{"compound": "W2IrPt", "space_group": "Pmm2", "method": "PBEsol", "bulk modulus [GPa]": 347}
{"compound": "KI", "space_group": "Fm-3m", "method": "PBEsol", "polycrystalline Poisson's ratio ν (Hill average)": 0.285, "vL (polycrystal) [km s⁻¹]": 2.525, "transverse acoustic velocity vT in polycrystalline form [km s⁻¹]": 1.384, "Debye temperature from elastic constants [K]": 131.0, "experimental value": "Poisson's ratio 0.3, longitudinal speed of sound 2.498 km/s (rock salt, single crystal, 300 K, Hill average of single-crystal constants, ultrasonic pulse), transverse speed of sound 1.382 km/s (rock salt, single crystal, 295 K, Hill average of single-crystal constants, ultrasonic pulse), Debye temperature 130.8 K (NaCl structure, from elastic constants, near 0 K)"}
{"compound": "rocksalt cesium fluoride", "method": "HSE06@PBE", "calculated smallest direct gap [eV]": 7.688}
{"compound": "zincblende cadmium sulphide", "method": "PBE+D3(BJ)", "modulus of rigidity (Hill average) [GPa]": 15.84, "E_Hill [GPa]": 43.53, "total energy per atom referenced to the wurtzite (B4) structure [meV/atom]": 0.58, "polycrystalline Poisson's ratio ν (Hill average)": 0.374, "vL (polycrystal) [km s⁻¹]": 4.096, "experimental value": "CdS (P63mc): Young's modulus 42 GPa, longitudinal speed of sound 4.47 km/s; CdS (hexagonal, P63mc): shear modulus 15 GPa (polycrystal, 293 K), Poisson's ratio 0.38 (polycrystal, 293 K)"}
{"compound": "δ′-NbN", "space_group": "P63/mmc", "system": "-1% biaxial strain in the (0001) plane", "method": "PBE", "volume [Å³ per atom]": 10.5, "experimental value": "unstrained NbN (P63/mmc): volume 10.55 Å³/atom (diffraction)"}
{"compound": "Nb", "space_group": "Im-3m", "system": "-1.5% biaxial strain in the (001) plane", "method": "GFN1-xTB (tight binding)", "energy relative to the unstrained structure [meV/atom]": 2.846, "direction-averaged in-plane stress σip (positive for tension) [GPa]": -1.936}
{"compound": "CHfSiV", "space_group": "P4/mmm, #123", "method": "PBEsol", "softest optical mode frequency at q = 0 (negative if unstable) [1/cm]": -238.3}
{"compound": "half-Heusler GeHfPt", "system": "biaxial ε∥ = +1%, (110) plane", "method": "PBEsol", "volume [Å³ per atom]": 19.2}
{"compound": "CHfW", "space_group": "P3m1, #156", "method": "r2SCAN", "softest optical mode frequency at q = 0 (negative if unstable) [1/cm]": 116.9}
{"compound": "RuO2 (ruthenium(IV) oxide)", "space_group": "P42/mnm, #136", "system": "under uniaxial strain of +0.5% in the [110] direction", "method": "GFN1-xTB (tight binding)", "energy relative to the unstrained structure [meV/atom]": 0.297, "uniaxial normal stress (compression negative) [GPa]": 1.058}
{"compound": "antifluorite sodium selenide", "space_group": "Fm-3m, #225", "system": "biaxial ε∥ = -0.5%, (111) plane", "method": "RPBE", "energy relative to the unstrained structure [meV/atom]": 0.172, "direction-averaged in-plane stress σip (positive for tension) [GPa]": -0.213}
{"compound": "anti-CdI2-type tantalum hemicarbide", "system": "under uniaxial strain of +2% in the [0001] direction", "method": "PBE", "remark": "doubtful", "mean Fermi velocity ⟨vF⟩ [10⁵ m/s]": 3.937}
{"compound": "Be", "space_group": "P63/mmc", "method": "PET-OMAD-S (machine-learned potential)", "volume [Å³ per atom]": 7.8, "experimental value": "volume 8.11 Å³/atom (diffraction)"}
{"compound": "Ruddlesden-Popper strontium orthotitanate", "space_group": "I4/mmm, #139", "system": "under uniaxial strain of -1% in the [001] direction", "method": "PBEsol", "calculated smallest direct gap [eV]": 2.104}
{"compound": "Heusler LuNi2Sn", "space_group": "Fm-3m", "method": "PBEsol", "ρ_calc [g cm⁻³]": 10.86, "⟨dNN⟩ [Å]": 2.733, "unit-cell parameter a [Å]": 6.312, "mean distance d_avg of the 8 nearest atoms from the Ni site [Å]": 2.733, "experimental value": "a = 6.345 Å (diffraction)"}
{"compound": "zincblende zinc sulphide", "space_group": "F-43m, #216", "method": "PBEsol", "remark": "without LO-TO splitting", "ω_max(Γ) [1/cm]": 280, "experimental value": "highest zone-centre phonon 278 cm⁻¹ (at 16 K, by Raman scattering)"}
{"compound": "Al2As2GaSb", "space_group": "I-4m2, #119", "method": "PET-OMAD-S+D3(BJ) (machine-learned potential)", "bulk modulus [GPa]": 64}
{"compound": "AgTi2", "space_group": "I4/mmm, #139", "system": "biaxial ε∥ = +3%, (001) plane", "method": "r2SCAN", "density of states N(E) averaged over approximately EF ± 0.2 eV [states/eV per atom]": 0.439, "mean Fermi velocity ⟨vF⟩ [10⁵ m/s]": 4.273, "free-carrier plasma energy averaged over all directions [eV]": 3.660, "ab-plane unscreened plasma frequency [eV]": 3.511, "free-carrier plasma energy in the c direction [eV]": 3.940, "product of resistivity and electron mean free path, averaged over directions [10⁻¹⁶ Ω m²]": 17.37}
{"compound": "AlCuPt2", "space_group": "I-4m2, #119", "method": "r2SCAN", "density of states N(E) averaged over approximately EF ± 0.2 eV [states/eV per atom]": 0.345, "modulus of rigidity (Hill average) [GPa]": 41.93, "E_Hill [GPa]": 117.9, "second-order elastic constant C11 [GPa]": 241.2, "second-order elastic constant C12 [GPa]": 204.5, "second-order elastic constant C13 [GPa]": 177.4}
{"compound": "AlSb", "space_group": "F-43m", "method": "LDA", "polycrystalline Poisson's ratio ν (Hill average)": 0.272, "estimated Vickers hardness (empirical correlation) [GPa]": 4.588, "vL (polycrystal) [km s⁻¹]": 4.726, "transverse acoustic velocity vT in polycrystalline form [km s⁻¹]": 2.646, "Debye temperature from elastic constants [K]": 287.2, "experimental value": "Poisson's ratio 0.268 (isotropic average of measured elastic constants), microindentation hardness 400 kgf/mm² (zinc blende, 20 g load, PMT-3 microhardness tester), longitudinal speed of sound 4.91 km/s, transverse speed of sound 2.84 km/s, Debye temperature 292 K (zincblende, 300 K)"}
{"compound": "zincblende zinc(II) selenide", "space_group": "F-43m, #216", "method": "PBEsol", "remark": "without LO-TO splitting", "ω_max(Γ) [1/cm]": 211, "experimental value": "highest zone-centre phonon 205 cm⁻¹ (zinc blende, powder, 300 K, Raman scattering)"}
{"compound": "Sb2SrZn2", "space_group": "P-3m1, #164", "system": "constrained to the CaZn2Sb2 lattice", "method": "r2SCAN", "calculated band gap [eV]": 0.00, "experimental value": "unstrained Sb2SrZn2 (P-3m1): band gap 0.27 eV (polycrystal, thermal gap from the Seebeck maximum)"}
{"compound": "wurtzite indium(III) nitride", "system": "under uniaxial strain of +2.4% in the [11-20] direction", "method": "GFN1-xTB (tight binding)", "energy relative to the unstrained structure [meV/atom]": 2.635, "uniaxial normal stress (compression negative) [GPa]": 2.032}
{"compound": "IrRuTiW", "space_group": "P4mm, #99", "system": "constrained to the TiWRuCu lattice", "method": "r2SCAN", "density of states N(E) averaged over approximately EF ± 0.2 eV [states/eV per atom]": 1.004, "mean Fermi velocity ⟨vF⟩ [10⁵ m/s]": 2.917, "free-carrier plasma energy averaged over all directions [eV]": 4.393, "ab-plane unscreened plasma frequency [eV]": 5.118, "free-carrier plasma energy in the c direction [eV]": 2.347, "product of resistivity and electron mean free path, averaged over directions [10⁻¹⁶ Ω m²]": 9.729}
{"compound": "NbRe2", "space_group": "P-3m1, #164", "method": "PBEsol", "remark": "doubtful", "mean Fermi velocity ⟨vF⟩ [10⁵ m/s]": 6.200}
{"compound": "HgO2Rb2", "space_group": "I4/mmm, #139", "method": "PBEsol", "modulus of rigidity (Hill average) [GPa]": 12.41, "E_Hill [GPa]": 32.47, "second-order elastic constant C11 [GPa]": 36.45, "second-order elastic constant C12 [GPa]": 17.21, "second-order elastic constant C13 [GPa]": 21.01}
{"compound": "AlGaPSb", "space_group": "Pmm2, #25", "method": "PET-OMat-S (machine-learned potential)", "bulk modulus [GPa]": 59}
{"compound": "Br3HK4", "space_group": "Pm-3m, #221", "method": "rSCAN", "remark": "doubtful: it includes the strain energy of another functional's geometry", "E_form [eV/atom]": -1.56}
{"compound": "Cu2La", "space_group": "P6/mmm, #191", "system": "at a pressure of 5 GPa", "method": "PBEsol", "density of states N(E) averaged over approximately EF ± 0.2 eV [states/eV per atom]": 0.601, "mean Fermi velocity ⟨vF⟩ [10⁵ m/s]": 5.355, "free-carrier plasma energy averaged over all directions [eV]": 5.372, "ab-plane unscreened plasma frequency [eV]": 5.754, "free-carrier plasma energy in the c direction [eV]": 4.512, "product of resistivity and electron mean free path, averaged over directions [10⁻¹⁶ Ω m²]": 10.58}
{"compound": "niccolite (nickel arsenide)", "method": "PBEsol", "softest optical mode frequency at q = 0 (negative if unstable) [1/cm]": 113.3}
{"compound": "body-centered tetragonal indium", "system": "at a pressure of 0.5 GPa", "method": "r2SCAN", "ρλ perpendicular to the c-axis [10⁻¹⁶ Ω m²]": 6.708, "c-axis resistivity scaling figure of merit (ρ0λ) [10⁻¹⁶ Ω m²]": 7.642}
{"compound": "Co6MoTi", "space_group": "P-6m2, #187", "method": "PBE", "volume [Å³ per atom]": 11.4}